DFT results

Within GFN1-xTB (tight binding), GeSi8C in R3m (at 16 GPa) is found to have a volume per atom of 18 A^3/atom.
MnIr₂ in #65 (uniaxial strain ε = +2.4% along [010]) was studied in r2SCAN+rVV10, where its volume per atom equals 14 A^3/atom.
Within HSE, Cs₂KRbAu₂P₂ in #6 is found to have a volume per atom of 33 A^3/atom.
HfTaInAl in P4mm was studied in PET-OMat-S (machine-learned potential), where its volume per atom equals 19 A^3/atom.
Within PET-OMat-S+D3(BJ) (machine-learned potential), RbKSb2S4 in C2 (+1.6% biaxial strain in the (001) plane) is found to have a volume per atom of 31 A^3/atom.
Within PET-OMAD-S (machine-learned potential), Ta₃Ga in #59 is found to have a volume per atom of 17 A^3/atom.
AgSnBi in #216 was studied in LDA, where its volume per atom equals 26 A^3/atom.
Within r2SCAN-L, Mg₂CdZnO₄ in #160 is found to have a volume per atom of 10 A^3/atom.
Within PET-OMat-S (machine-learned potential), Ta in #229 (uniaxial strain ε = -1.2% along [111]) is found to have a volume per atom of 18 A^3/atom. When unstrained Ta (Im-3m) is measured, the volume is 18.06 Å³/atom (diffraction).
α-Zr in #194 was studied in TPSS, where its volume per atom equals 23 A^3/atom. When Zr (P63/mmc) is measured, the volume is 23.28 Å³/atom (diffraction).
CaCdO2 in R-3m was studied in LDA, where its volume per atom equals 13 A^3/atom.
Within GGA-PBEsol, L11 PtCu in R-3m (+1.5% biaxial strain in the (11-20) plane) is found to have a volume per atom of 14 A^3/atom.